## HfVNb2N4 (P2/m)
PBEsol results
total magnetic moment per atom: 0.07 μB/atom

## BiFe₂AlO₆ (R3), [1-100], [0001] shear strain component = +2.4%
LDA results
calculated minimum direct band gap: 0.688 eV

## Ge₄S₃Se₅ (C2), -1% biaxial strain parallel to (001)
optB88-vdW results
me*: 0.55 mₑ

## BaPtBi (P2₁3)
PBE results
remark: doubtful: it includes the strain energy of another functional's geometry
heat of formation: -0.68 eV/atom

## NbVN₂ (Pmma), +1% biaxial strain parallel to (010)
PBE results
density of states N(E) averaged over approximately EF ± 0.2 eV: 0.318 states/eV per atom
strain energy per atom: 3.915 meV per atom
average in-plane stress (tensile positive): 6.599 GPa

## HfSiC₂ (P3m1), ε_[0001] = -1%, uniaxial
PBEsol results
harmonic average of the effective mass of holes over crystal directions: 1.244 mₑ
strain energy per atom: 0.622 meV per atom
longitudinal stress in uniaxial tension (+) or compression (−): -1.452 GPa

## CsCl-type ZrRu
PBE results
mean atomic volume: 17.5 Å³/atom
lab value: volume 17.21 Å³/atom (diffraction)

## Al₈P₇As (R3m), +0.75% biaxial strain parallel to (0001)
PBE results
harmonic average of the effective mass of holes over crystal directions: 0.411 mₑ
strain energy per atom: 1.273 meV per atom
average in-plane stress (tensile positive): 1.322 GPa

## Sb₄S₃Te₃ (C2/m), ε_[001] = +2.4%, uniaxial
PBE+D3(BJ) results
strain energy per atom: 2.582 meV per atom
longitudinal stress in uniaxial tension (+) or compression (−): 1.246 GPa

## Ta5MoC6 (C2/m)
SevenNet-0 (machine-learned potential) results
mean atomic volume: 11.1 Å³/atom

## Mg3CdZn2O6 (P3m1), -0.5% uniaxial strain along [11-20]
PBE results
length of lattice vector a: 3.344 angstrom
cell length c: 16.14 angstrom
density: 4.395 g/cm^3
⟨dNN⟩: 2.010 angstrom
shortest Cd–neighbor distance in the first coordination shell: 2.162 angstrom
distance from cadmium to the furthest atom in its first coordination sphere: 2.263 angstrom

## indium(III) fluoride (InF₃) (Pm-3m), in the ScF₃ lattice
PBEsol results
⟨dNN⟩: 2.009 angstrom
In-site bond length averaged over the 6 nearest neighbours: 2.009 angstrom